DFT results

With r2SCAN+rVV10, we obtain for RbInBr2 [R-3m, no. 166] a volume of 37.8 Å³/atom. Calculations on the (102) surface of MgHgSi2As4 [I-4] with DFT (r2SCAN) yield a surface energy of 0.66 J/m2. Calculations on Cs2KMg2F7 [I4/mmm, no. 139] with DFT (r2SCAN) yield a volume of 15.9 Å³/atom. Calculations on Sr2TeF2 [P-3m1, no. 164] (gap: HSE06, wavelength: 589, thickness: 500) with r2SCAN with independent particles and HSE06's gap, at 589 nm yield a refractive index at 589 nm, if that lies below the direct gap of 2.02 and a birefringence at 589 nm, if that lies below the direct gap of 0.058. Calculations on BiInTe [P21/m, no. 11] with r2SCAN+rVV10 yield a shear modulus of 15 GPa and a Young's modulus of 38 GPa. Calculations on AgSbTe [Pnma, no. 62] with r2SCAN+rVV10 yield a bulk modulus of 41 GPa. Calculations on a (100)-oriented chalcopyrite CdSnAs2 surface [I-42d, no. 122] with r2SCAN+rVV10 yield a surface energy of 0.73 J/m2. Calculations on the (310) surface of Ca3LaSb3 [P213] with r2SCAN+rVV10 yield a surface energy of 0.90 J/m2. Calculations on Al2CS [P-3m1, no. 164] with DFT (r2SCAN) yield a shear modulus of 28 GPa and a Young's modulus of 70 GPa. Calculations on CrNbO4 [I41md] with DFT (r2SCAN) yield a shear modulus of 107 GPa and a Young's modulus of 278 GPa. In the lab, CrNbO4 (alloy, P42/mnm) shows a shear modulus of 100 GPa and a Young's modulus of 253 GPa. With DFT (r2SCAN), we obtain for spinel Ni2CoO4 [Fd-3m, no. 227] a net moment of 0.14 μB/atom. With hybrid DFT (HSE06), we obtain for Ag2MnSiSe4 [Pmn21, no. 31] a largest atomic moment of 4.42 μB, a magnetisation of 0.00 T and a lead of parallel spins over the best other order of -3 meV per magnetic atom. Calculations on a (101)-oriented ZnIn2GeN4 surface [I-42m, no. 121] with DFT (r2SCAN) yield a surface energy of 1.94 J/m2. With DFT (r2SCAN), we obtain for BaMg3TiN4 [P-1] a bulk modulus of 107 GPa. With DFT (r2SCAN), we obtain for EuAgF4 [I41/amd, no. 141] a density of 6.33 g/cm³, an energy above competing phases of -2 meV/atom and a cohesive energy of 4.47 eV/atom. Calculations on beta-Nb2N with DFT (r2SCAN) yield a volume of 13.5 Å³/atom.